| formula | space group | case | functional | remark | result | experiment |
|---|---|---|---|---|---|---|
| Pt3Th | Pm-3m | - | DFT (LDA) | - | elastic constant C44 53.07 GPa; Poisson's ratio (Hill average) 0.380; longitudinal speed of sound in a polycrystal 3.899 km/s; transverse speed of sound in a polycrystal 1.716 km/s; elastic Debye temperature 220.4 K | - |
| wurtzite magnesium monoxide | P63mc | - | PET-MAD-S 1.6 (machine-learned potential) | - | elastic constant C44 63.28 GPa; Poisson's ratio (Hill average) 0.330; longitudinal speed of sound in a polycrystal 7.812 km/s; transverse speed of sound in a polycrystal 3.938 km/s; elastic Debye temperature 577.5 K | MgO (Fm-3m): Poisson's ratio 0.18 (295 K, Voigt-Reuss-Hill average of measured elastic constants), Debye temperature 946 K (limit as T approaches 0 K); MgO (rock salt, Fm-3m): longitudinal speed of sound 9.709 km/s (293 K, Hill average of single-crystal constants, resonance), transverse speed of sound 6.051 km/s (298 K, Hill average of single-crystal elastic constants, ultrasonic pulse) |
| PdCo2Fe | P4/mmm | - | PET-OMat-S (machine-learned potential) | - | elastic constant C44 115.3 GPa; Poisson's ratio (Hill average) 0.303; longitudinal speed of sound in a polycrystal 5.370 km/s; transverse speed of sound in a polycrystal 2.856 km/s; elastic Debye temperature 411.1 K | - |
| Sn5SeTe4 | I4/mmm | - | MACE-MPA-0 (machine-learned potential) | - | elastic constant C44 10.78 GPa; Poisson's ratio (Hill average) 0.278; longitudinal speed of sound in a polycrystal 3.241 km/s; transverse speed of sound in a polycrystal 1.796 km/s; elastic Debye temperature 188.2 K | - |
| GaTh2H4 | I4/mcm | - | MACE-MPA-0 (machine-learned potential) | - | elastic constant C44 52.91 GPa; Poisson's ratio (Hill average) 0.262; longitudinal speed of sound in a polycrystal 4.279 km/s; transverse speed of sound in a polycrystal 2.431 km/s; elastic Debye temperature 338.6 K | - |
| rutile tungsten(IV) oxide | P42/mnm | - | PET-OMAD-S (machine-learned potential) | - | elastic constant C44 127.4 GPa; Poisson's ratio (Hill average) 0.296 | - |
| CuCrS2 | R-3m | - | PET-OMat-S (machine-learned potential) | - | elastic constant C44 7.61 GPa; highest zone-centre vibration of the computed cell 438.7 cm⁻¹; Poisson's ratio (Hill average) 0.367 | - |
| ZrTiCa2O6 | P4/mmm | - | SevenNet-0 (machine-learned potential) | - | elastic constant C44 72.13 GPa | - |
| rock-salt zirconium(III) nitride | Fm-3m | - | DFT (r2SCAN) | - | elastic constant C44 130.3 GPa; Poisson's ratio (Hill average) 0.246; longitudinal speed of sound in a polycrystal 8.133 km/s; transverse speed of sound in a polycrystal 4.721 km/s; elastic Debye temperature 680.2 K | C44 138 GPa (rock salt), Poisson's ratio 0.22 (sound velocity), Debye temperature 515 K (B1, calorimetric, computed per mole of metal atoms, not per mole of all atoms, low-temperature specific heat) |
| TiGe | Fm-3m | - | DFT (LDA) | - | elastic constant C44 7.70 GPa; Poisson's ratio (Hill average) 0.379 | - |
| YBiO2Te | I4mm | - | SevenNet-l3i5 (machine-learned potential) | - | elastic constant C44 14.32 GPa; Poisson's ratio (Hill average) 0.319; longitudinal speed of sound in a polycrystal 3.647 km/s; transverse speed of sound in a polycrystal 1.882 km/s; elastic Debye temperature 229.4 K | - |
| face-centered cubic platinum | - | - | DFT (r2SCAN) | - | elastic constant C44 55.74 GPa | C44 76.5 GPa (single crystal, 300 K) |
| Al2NP | R3m | - | DFT (PBEsol) | doubtful: the k-mesh, or the interpolation on it, may be too coarse | elastic constant C44 45.51 GPa | - |
| SnTlZn2Ti12 | P-6m2 | - | MACE-MPA-0 (machine-learned potential) | - | elastic constant C44 42.45 GPa | - |
| SnZrCa2O6 | P4/mmm | - | MACE-MPA-0 (machine-learned potential) | - | elastic constant C44 60.43 GPa | - |
| CoMgO2 | P3m1 | - | rigid-ion Morse (force field) | - | elastic constant C44 39.94 GPa; Poisson's ratio (Hill average) 0.377; longitudinal speed of sound in a polycrystal 6.329 km/s; transverse speed of sound in a polycrystal 2.811 km/s; elastic Debye temperature 412.3 K | - |
| Nb2TaVN4 | P3m1 | - | PET-MAD-S 1.6 (machine-learned potential) | - | elastic constant C44 212.1 GPa; Poisson's ratio (Hill average) 0.192; longitudinal speed of sound in a polycrystal 7.772 km/s; transverse speed of sound in a polycrystal 4.801 km/s; elastic Debye temperature 723.8 K | - |
| Sn2KAsBr2 | P-6m2 | - | SevenNet-l3i5 (machine-learned potential) | - | elastic constant C44 0.31 GPa; Poisson's ratio (Hill average) 0.442; longitudinal speed of sound in a polycrystal 2.509 km/s; transverse speed of sound in a polycrystal 0.810 km/s; elastic Debye temperature 85.88 K | - |
| Zr3Hf4N7 | R-3m | - | MACE-MPA-0 (machine-learned potential) | - | elastic constant C44 149.4 GPa; Poisson's ratio (Hill average) 0.291; longitudinal speed of sound in a polycrystal 6.347 km/s; transverse speed of sound in a polycrystal 3.447 km/s; elastic Debye temperature 501.3 K | - |
| ZrMoN2 | P-6m2 | - | PET-OMAD-S (machine-learned potential) | - | elastic constant C44 58.79 GPa; Poisson's ratio (Hill average) 0.358; longitudinal speed of sound in a polycrystal 6.814 km/s; transverse speed of sound in a polycrystal 3.205 km/s; elastic Debye temperature 462.2 K | - |
| gold | Fm-3m | - | DFT (PBE) | - | elastic constant C44 26.85 GPa | C44 42 GPa (cubic, single crystal, 296.5 K) |
| wurtzite GaBi | P63mc | - | DFT (PBEsol) | - | elastic constant C44 17.58 GPa; Poisson's ratio (Hill average) 0.281; longitudinal speed of sound in a polycrystal 3.113 km/s; transverse speed of sound in a polycrystal 1.716 km/s; elastic Debye temperature 180.1 K | - |
| wurtzite magnesium selenide | - | - | PET-MAD-S 1.6 (machine-learned potential) | - | elastic constant C44 15.53 GPa; Poisson's ratio (Hill average) 0.338; longitudinal speed of sound in a polycrystal 4.660 km/s; transverse speed of sound in a polycrystal 2.307 km/s; elastic Debye temperature 259.0 K | - |
| FeCo6Pt | P4/mmm | - | PET-OMat-S (machine-learned potential) | - | elastic constant C44 122.8 GPa; Poisson's ratio (Hill average) 0.243; longitudinal speed of sound in a polycrystal 4.866 km/s; transverse speed of sound in a polycrystal 2.834 km/s; elastic Debye temperature 413.3 K | - |
| Cd2STe | P-4m2 | - | PET-OMat-S (machine-learned potential) | - | elastic constant C44 19.95 GPa; Poisson's ratio (Hill average) 0.344; longitudinal speed of sound in a polycrystal 3.490 km/s; transverse speed of sound in a polycrystal 1.704 km/s; elastic Debye temperature 181.4 K | - |
| K2ClBr | P4/mmm | - | MACE-MPA-0 (machine-learned potential) | - | elastic constant C44 3.28 GPa; Poisson's ratio (Hill average) 0.294; longitudinal speed of sound in a polycrystal 3.159 km/s; transverse speed of sound in a polycrystal 1.706 km/s; elastic Debye temperature 181.7 K | - |
| Al3NPAs | P3m1 | - | DFT (LDA) | - | elastic constant C44 40.47 GPa; Poisson's ratio (Hill average) 0.309; Vickers hardness (empirical estimate) 6.370 GPa; longitudinal speed of sound in a polycrystal 6.861 km/s; transverse speed of sound in a polycrystal 3.606 km/s; elastic Debye temperature 465.7 K | - |
| CdI2-type magnesium diiodide | - | - | PET-OMat-S+D3(BJ) (machine-learned potential) | - | elastic constant C44 5.93 GPa; Poisson's ratio (Hill average) 0.238 | - |
| wurtzite SiGe | P63mc | - | GFN1-xTB (tight binding) | - | elastic constant C44 29.74 GPa; Poisson's ratio (Hill average) 0.285; Vickers hardness (empirical estimate) 5.751 GPa; longitudinal speed of sound in a polycrystal 5.919 km/s; transverse speed of sound in a polycrystal 3.248 km/s; elastic Debye temperature 378.2 K | - |
| MnCd4Se5 | R3m | - | MACE-MPA-0 (machine-learned potential) | - | elastic constant C44 10.88 GPa; Poisson's ratio (Hill average) 0.356; longitudinal speed of sound in a polycrystal 3.378 km/s; transverse speed of sound in a polycrystal 1.598 km/s; elastic Debye temperature 173.3 K | - |
| InAgZr2 | P4mm | - | PET-OMat-S (machine-learned potential) | - | elastic constant C44 38.84 GPa; Poisson's ratio (Hill average) 0.420 | - |
| niobium monoarsenide | I41md | fixed NbP cell | DFT (PBE) | - | elastic constant C44 76.98 GPa; Poisson's ratio (Hill average) 0.323; longitudinal speed of sound in a polycrystal 6.649 km/s; transverse speed of sound in a polycrystal 3.399 km/s; elastic Debye temperature 450.1 K | unstrained NbAs (Weyl semimetal phase, I41md): Debye temperature 450 K (single crystal, calorimetric, thermal relaxation calorimetry) |